With r2SCAN, we obtain for Cu₈ZnAl₄ in Pmm2, No. 25 a ratio of absorption cross-section to particle volume for a small sphere suspended in water at wavelengths of 400 to 700 nm of 14 μm²/μm³ and a ratio of absorption cross-section to particle volume for a small sphere suspended in water at wavelengths of 700 to 1350 nm of 3.5 μm²/μm³.

Calculations on Ca₄Cu₂Al₃ in C2/m, No. 12 with r2SCAN yield a C11 of 44.3 GPa, a C12 of 36.8 GPa, a C13 of 16.4 GPa, a C22 of 82.3 GPa, a C23 of 27.7 GPa and a C33 of 56.7 GPa.

Calculations on Ag₅F₇ in P-1, No. 2 with r2SCAN yield a hole effective mass at 10° from [101] of 2.0 m_0 and a hole effective mass at 26° from [1−1−1] of 13 m_0.

Calculations on Li₃In₃RhO₈ in R-3m, No. 166 with r2SCAN yield a formation energy from the elements of -1.71 eV/atom.

Calculations on MgSn₅ in C2/m, No. 12 with r2SCAN yield a mean Bader basin volume V_Bader of Mg of 8.6 Å^3 and a mean Bader basin volume V_Bader of Sn of 29.5 Å^3.

Calculations on MgPt5Sn in P4/mmm with r2SCAN yield a formation energy from the elements of -0.52 eV/atom.

Calculations on Fe₂Mo₃O₈ in Cmc2₁, No. 36 with r²SCAN+U yield a maximum sphere-projected spin moment of 3.45 Bohr magnetons, a mean spin-splitting energy over the uppermost 1 eV of the occupied bands of 0.004 eV, a mean spin splitting ⟨ΔE_s⟩ of the empty bands (lowest 1 eV) of 0.004 eV and an energy difference E_non-AM − E_AM between the most stable non-altermagnetic and altermagnetic orders of 0.3 meV per magnetic atom. Experimentally, Fe2Mo3O8 (P63mc) has an ordered moment of 4.6 μB (for Fe, 4.2 K, neutron powder diffraction).

With r2SCAN, we obtain for Ba₁₄Rh₃Au₆ in Cm, No. 8 a volume per atom of 38.6 A^3/atom.

Calculations on Cs₂RbKBr₄ in P2/m, No. 10 with r²SCAN + spin-orbit coupling yield a spin splitting of the valence band of 0.00 meV, a valence-band spin-splitting coefficient α of 0.00 eV Å, a spin-splitting energy ΔE (CB) of 0.00 meV and a linear spin-splitting coefficient of the conduction band of 0.00 eV Å.

Calculations on YZrGa6 in P4/mmm with r2SCAN yield a shear modulus μ of 37.5 GPa, a Young's modulus of 98.4 GPa, a Poisson coefficient of 0.31, a ρ of 6.88 g/cm^3, an inverse volume compressibility of 87.0 GPa and an A_U of 0.05.

Calculations on KMnBr5 in P-1 with r²SCAN+U+rVV10 shifted to the HSE06 gap yield a computed absorption onset energy minus bandgap of 0.17 eV, an E_onset (direct absorption, α = 10/μm) of 1.79 eV, a direct optical absorption coefficient α at λ = 589 nm of 21 per μm and an ideal solar cell efficiency for a 0.5 μm thick absorber with direct absorption only of 28.2 %.

Calculations on La4N2Te3 in C2/m with r²SCAN+rVV10 yield a hydrostatic pressure coefficient of the energy gap of -36.5 meV/GPa, a computed volumetric deformation potential of the energy gap of 1.72 eV, a computed direct-gap volume deformation potential a_V of 3.77 eV and an inverse volume compressibility of 47.2 GPa.